With r²SCAN+rVV10, we obtain for MnSnN2 in P3m1 (+1.5% biaxial strain in the (0001) plane) a net magnetization of 0.74 μB per atom.
Calculations on W2RuFe3 in Ama2 (+1% biaxial strain in the (010) plane, other dimensions held) with GGA-PBEsol (remark: doubtful) yield a net magnetization of 0.36 μB per atom.
Calculations on MnFePd2 in I-4m2 with GGA-PBEsol (remark: not the ground state) yield a net magnetization of 1.89 μB per atom.
Calculations on manganese chromite in I41md (+3% biaxial strain in the (100) plane) with WC yield a net magnetization of 0.00 μB per atom. Measurements on MnCr2O4 (Fd-3m) find a saturation moment per atom of 0.1714 μB (net low-temperature moment based on neutron diffraction).
Calculations on Mn4SeTe3 in Pmm2 (+3.6% shear strain between [100] and [001]) with vdW-DF-cx yield a net magnetization of 0.00 μB per atom.
Calculations on a sheet of TaVNb2S8 (+2.4% biaxial strain in its plane) with GGA-PBE yield a net magnetization of 0.17 μB per atom.
Calculations on VMoSe2Te2 in P3m1 with PBE+D3(BJ) yield a net magnetization of 0.13 μB per atom.
Calculations on Ba3CaV2O9 in P63/mmc with PBE+U yield a net magnetization of 0.00 μB per atom.
With GGA-PBE, we obtain for ZrMo3Fe3Sn6 in Cmm2 (on the lattice of ZrMo3Fe3Ge6) a net magnetization of 0.51 μB per atom.
With HSE, we obtain for triclinic copper(II) tungstate in P-1 a net magnetization of 0.17 μB per atom.
With DFT-LDA, we obtain for Mg2Co in P6222 a net magnetization of 0.29 μB per atom.
Calculations on Li2NiW2O8 in P-1 with mBJ yield a net magnetization of 0.15 μB per atom.
With TPSS, we obtain for Mn2Ag4GaSi in R-3m a net magnetization of 1.03 μB per atom.
Calculations on Hf2RuVO8 in Cmm2 with GGA-PBE yield a net magnetization of 0.08 μB per atom.
With PBE+U, we obtain for GdPd9Ga2 in I41/amd a net magnetization of 0.60 μB per atom.
Calculations on MoCrSi2 in P21 (-2.4% biaxial strain in the (001) plane, other dimensions held) with GGA-PBE (remark: doubtful) yield a net magnetization of 0.26 μB per atom.
Calculations on FeRu in P4/nmm (+3% biaxial strain in the (001) plane) with GGA-PBEsol yield a net magnetization of 1.13 μB per atom.
With DFT-LDA, we obtain for FeCoNi in P3m1 a net magnetization of 1.56 μB per atom. In experiments on Fe0.333Co0.333Ni0.333 (alloy, Fm-3m), the saturation moment per atom is 1.702 μB (5 K, SQUID magnetometry).
With PBE+U, we obtain for K2CrI6O18 in P-1 a net magnetization of 0.07 μB per atom.
With r²SCAN, we obtain for Li3Co3AgO6 in P1 a net magnetization of 0.08 μB per atom.
Calculations on BaCaCr2O6 in P4/mmm (spins ferromagnetic) with GGA-PBE yield a net magnetization of 0.40 μB per atom.
Calculations on Ni in Fm-3m with GGA-PBE yield a net magnetization of 0.67 μB per atom. As measured, Ni (Fm-3m) has a saturation moment per atom of 0.6 μB (bulk).
With r²SCAN, we obtain for Ir3Co3Al2 in P-6m2 a net magnetization of 0.86 μB per atom.
With DFT-LDA, we obtain for Li2CrSe2 in P-4m2 a net magnetization of 0.80 μB per atom.